Computed values

| compound | space group | system | functional | result | experiment |
|---|---|---|---|---|---|
| vanadium platinum selenide (VPtSe4) | C2/m | - | vdW-DF-cx | magnetization M 0.20 Bohr magnetons per atom | - |
| yttrium oxide | P6/mmm | initial structure: P321 | GGA-PBEsol | mass density 4.129 g/cm^3; average nearest-neighbor distance 2.275 Å; cell parameter a 5.889 Å; c-axis length 3.024 Å; shortest Y–X distance (X any atom) 2.275 Å | Y2O3 (bcc, Ia-3): density 5.03 g/cm³ |
| anatase titanium dioxide | - | (001)-plane biaxial strain: -3% | GGA-PBE | computed VBM–CBM gap 2.45 eV | unstrained TiO2 (anatase, I41/amd): band gap 3.2 eV (bulk value) |
| magnesium cadmium zinc sulfide (Mg2CdZnS4) | R-3m | - | GGA-PBEsol | average volume per atom 17.6 A^3/atom | - |
| ordered AlAs0.5Sb0.5 | R3m | - | GGA-PBE | computed minimum direct energy gap 0.408 eV | - |
| elpasolite Cs2NaBiF6 | Fm-3m | - | SevenNet-l3i5 (machine-learned potential) | average volume per atom 20.2 A^3/atom | volume 19.40 Å³/atom (diffraction) |
| hafnium molybdenum carbide (Hf3MoC4) | Pm-3m | - | MACE-MPA-0 (machine-learned potential) | enthalpy of formation -0.70 eV atom⁻¹ | - |
| CoCu3 | Cmmm | - | PET-OMat-S (machine-learned potential) | enthalpy of formation 0.11 eV atom⁻¹ | - |